1. monoclinic WMn3B4 (Pm): r2SCAN meta-GGA volume 9.1 Å^3/atom
2. monoclinic Zn7HfTaO4N5 (Cc): r2SCAN meta-GGA density 7.00 g/cm^3, signed distance to the hull of all other phases (positive above) 55 meV/atom, atomisation energy per atom 4.51 eV/atom
3. monoclinic gallium(III) selenide: HSE06 hybrid DFT calculated Eg^dir 2.12 eV, bandgap calculated with spin–orbit coupling (SOC) 2.06 eV; vs observed: band gap 1.98 eV (β, 300 K, electrical), band gap 2.04 eV (β, 77 K, indirect, electroabsorption)
4. tetragonal Cd3SiO5 (tricadmium silicate) (P4/nmm): r2SCAN meta-GGA density 6.35 g/cm^3, signed distance to the hull of all other phases (positive above) 1 meV/atom, atomisation energy per atom 4.34 eV/atom
5. LuY2CuO6 (P-1): r2SCAN meta-GGA density 6.71 g/cm^3, signed distance to the hull of all other phases (positive above) 25 meV/atom, atomisation energy per atom 6.41 eV/atom
6. orthorhombic Rh3In5GaTe (Fmm2), (311)-oriented surface: r2SCAN meta-GGA surface energy γ 0.96 J m-2
7. NiAs-type magnesium telluride, (11-20)-oriented surface: r²SCAN+rVV10 ionisation potential from a semi-local functional 5.44 eV, electron affinity χ from a semilocal functional 4.05 eV
8. rhombohedral Li2Sn2Te3 (R-3m): G0W0 with spin-orbit coupling calculated VBM–CBM gap 0.99 eV
9. trigonal Li7ZnP (P3m1), (0001)-oriented surface: r2SCAN meta-GGA surface energy γ 0.55 J m-2
10. orthorhombic Be18Hf18TiTe18 (Pmm2): r²SCAN+rVV10 density 8.41 g/cm^3, signed distance to the hull of all other phases (positive above) 30 meV/atom, atomisation energy per atom 4.99 eV/atom, electronic density of states at the Fermi level N(EF) 0.23 per eV per atom
11. tetragonal MgPd (P4/mmm): r2SCAN meta-GGA volume 15.7 Å^3/atom; vs observed: MgPd (Pm-3m): volume 15.78 Å³/atom (diffraction)
12. monoclinic Cs3Ba2TaO6 (C2/m): r²SCAN+rVV10 formation energy from the elements -2.57 eV/atom